Simulation summary

| Compound | Symmetry | System | Method | Result | experiment |
|---|---|---|---|---|---|
| WNiP | Pnma, no. 62 | - | DFT-r2SCAN | calculated energy band gap 0.00 eV | - |
| LuOs2Si2 | I4/mmm | (001) surface | r2SCAN+rVV10 | surface energy per unit area 2.01 J m-2 | - |
| CaAg | Cmcm, no. 63 | - | DFT-r2SCAN | heat of formation -0.31 eV atom⁻¹ | formation enthalpy -56 kJ/mol (by solution calorimetry) |
| Si: silicon with 3 Si added, in charge state +2, structure 7e4287 | - | - | DFT-r2SCAN | E − E_start -0.59 eV | - |
| K3TlI4 | Pm-3m, no. 221 | - | DFT-HSE06 | calculated minimum vertical gap between the valence and conduction bands 3.30 eV | - |
| UHf2Hg2 | I4/mmm, no. 139 | - | DFT-r2SCAN | maximum local magnetic moment 2.22 μ_B; magnetization 0.00 T; magnitude of the spin polarization at the Fermi level 0.0 %; energy of the lowest non-ferromagnetic order relative to the ferromagnetic state -38 meV per magnetic atom | - |
| BiPdTe | P213 | (100) surface | DFT-r2SCAN | WF 4.50 eV | - |
| HfZr2 | Cm, no. 8 | (313) surface | DFT-r2SCAN | surface energy per unit area 1.95 J m-2 | - |